SiCl2F3I (Cmce, No. 64); r2SCAN+rVV10; electron effective mass 1.62 electron masses
Ag5Cu2Au (P1, No. 1); r²SCAN; density of states within about 0.4 eV of the Fermi level 0.263 states/eV per atom; energy relative to the Pmm2 order 12.68 meV/atom
C12H16Cl4N2O6Pt (P-1, No. 2), at 8 GPa; HSE06+D3(BJ) (remark: doubtful: the cell isn't fully relaxed); lowest optical phonon at the zone centre (negative if imaginary) 65.13 cm⁻¹
tetrataenite (NiFe); PBEsol+SOC; density of states within about 0.2 eV of the Fermi level 0.638 states/eV per atom; largest spin moment on one atom 2.532 μB; largest orbital moment on one atom, in size 0.046 μB; vs measured: Fe0.5Ni0.5 (alloy, Fm-3m): ordered moment = 2.6 μB (for Fe, neutron diffraction and magnetometry)
Sr2CdSeO6 (Fm-3m, No. 225); SevenNet-0 (machine-learned potential); formation energy -1.73 eV per atom
Li6PO5I (F-43m); rSCAN; electron effective mass 0.52 electron masses
Ag4C4N4Te3S (Pm, No. 6), +4.5% biaxial strain in the (001) plane; evGW0@r2SCAN; calculated band gap 3.06 eV
CoPdZrSi2 (F222), F222 order; PET-OMat-S (machine-learned potential); volume 14.8 Å³ per atom
Pb5Si10C (P3m1, No. 156); GGA-PBEsol; calculated band gap 0.00 eV
Ta2Ru5Co (P4/mmm, No. 123), +3% biaxial strain in the (100) plane; BEEF-vdW; density of states within about 0.2 eV of the Fermi level 1.196 states/eV per atom
BaSiO3 (R-3m), +1.5% biaxial strain in the (0001) plane; HSE06; strain normal to the (0001) plane -0.284 %
WMoS3Se, 2D sheet, +2% uniaxial strain in its plane, at right angles to a shortest lattice vector; HISS; calculated band gap 2.12 eV
LaY2Co4Ga2 (C2/m, No. 12); TASK; magnetic moment 0.58 μB per atom
Ca2Zn3S3Te2 (R3m, No. 160); MACE-MPA-0 (machine-learned potential) (remark: without LO-TO splitting); highest zone-center phonon 285 cm⁻¹
PuSi (Pnma, No. 62); MACE-MPA-0 (machine-learned potential); bulk modulus 86 GPa
Mn3FeCo2Ni6 (Pmm2, No. 25), on the lattice of Mn3FePt2Ni6; GGA-PBEsol; magnetic moment 1.58 μB per atom
Mn2GeAl (P4/mmm, No. 123); optB86b-vdW; volume 12.4 Å³ per atom
Cu2VTe3Se (Cm); HSE06+D3(BJ); density of states within about 0.2 eV of the Fermi level 0.490 states/eV per atom
TcCuF6 (R-3, No. 148), +0.75% biaxial strain in the (0001) plane; SevenNet-0 (machine-learned potential); volume 14.3 Å³ per atom
C4H5N3S (P-1, No. 2); SOGGA11 (remark: doubtful: it includes the strain energy of another functional's geometry); formation energy 0.10 eV per atom
MgVF6 (C2/m, No. 12), -1% biaxial strain in the (100) plane; r²SCAN; magnetic moment 0.12 μB per atom
ScTi2Fe3 (P4/mmm, No. 123); PBEsol+DMFT; largest lasting moment of a d shell in the paramagnet 0.163 μB; largest instantaneous moment of a d shell 1.659 μB; mass enhancement of the quasiparticles 1.315
C6H8N3S5Re (P-1, No. 2); r2SCAN+rVV10; electron effective mass 3.12 electron masses
NbWS3Se (R3m, No. 160); vdW-DF2; density of states within about 0.2 eV of the Fermi level 0.493 states/eV per atom
ScAl6GaN8 (P3m1, No. 156); HSE06; calculated band gap 4.00 eV
Sr2Pt4AgBi3 (P-4m2, No. 115); r²SCAN; formation energy -0.56 eV per atom
Sm2YMn4Sn4 (Immm); GGA-PBEsol; formation energy -0.22 eV per atom
Ti2CoNiSi2 (R3m, No. 160), +1% biaxial strain in the (0001) plane; r2SCAN+rVV10; volume 14.5 Å³ per atom
CuNbO3 (C2/m, No. 12), +1.5% uniaxial strain along [001], other dimensions held; GGA-PBEsol; calculated smallest direct gap 1.129 eV; vs measured: unstrained CuNbO3 (C2/m): smallest direct gap = 2.09 eV (powder, diffuse reflectance)
GeH4 (Cmcm, No. 63); r²SCAN; density of states within about 0.2 eV of the Fermi level 0.126 states/eV per atom
Co2Pt (P-3m1, No. 164); GGA-PBEsol; calculated band gap 0.00 eV
Nb6MoCo5 (Immm, No. 71); r²SCAN; density of states within about 0.4 eV of the Fermi level 0.545 states/eV per atom; spin polarisation near the Fermi level 38.96 %; largest spin moment on one atom 1.704 μB